Calculated properties

Compound & Symmetry & Case & lab value & Theory & Result \\
\hline
Mg2Zr5O12 & P1 & (10-2) surface & - & DFT (r2SCAN) & surface energy per unit area 1.1 J m-2 \\
monoclinic HfO$_{2}$ & - & no spin & HfO2 (P21/c): volume 11.53 Å³/atom (diffraction) & DFT (r2SCAN) & atomic volume 12 Å^3/atom \\
MnCaO$_{3}$ & #62 & - & - & hybrid DFT (HSE06) & total magnetic moment per atom 0.0 μB per atom \\
TiCu$_{4}$S$_{4}$ & #121 & - & - & DFT (r2SCAN) & atomic volume 17 Å^3/atom \\
AsS$_{2}$ & #5 & - & - & rev-vdW-DF2 & atomic volume 23 Å^3/atom \\
Ni2In-type GaPtMn(10-12) & - & - & - & DFT (r2SCAN) & work function φ 4.5 eV \\
SrSb$_{2}$ & #12 & - & - & DFT (r2SCAN) & atomic volume 34 Å^3/atom \\
Mo$_{16}$Y$_{15}$LuO$_{48}$(100) & #8 & - & - & r2SCAN+U & surface energy per unit area 1.7 J m-2 \\
Zr$_{2}$Gd$_{2}$O$_{7}$ pyrochlore & - & - & - & r2SCAN+rVV10 & calculated bandgap energy 3.5 eV \\
PtNi$_{4}$Pa & #216 & - & - & DFT (r2SCAN) & enthalpy of formation -0.5 eV per atom \\
GaFeGe & #69 & - & - & DFT (r2SCAN) & enthalpy of formation 0.0 eV per atom \\
PtBiSb & P213 & - & - & r2SCAN+rVV10 & calculated bandgap energy 0.0 eV \\
Pd$_{2}$Y$_{3}$(0001) & #148 & - & - & r2SCAN+rVV10 & surface energy per unit area 1.3 J m-2 \\
Ba$_{2}$NbO$_{9}$P$_{2}$F(010) & #1 & - & - & DFT (r2SCAN) & surface energy per unit area 0.4 J m-2 \\
ZnCu$_{2}$SiSeS$_{3}$ & #7 & - & - & DFT (r2SCAN) & atomic volume 19 Å^3/atom \\
Ho3Cu3Sb4 & I-43d & (411) surface & - & DFT (r2SCAN) & surface energy per unit area 1.1 J m-2 \\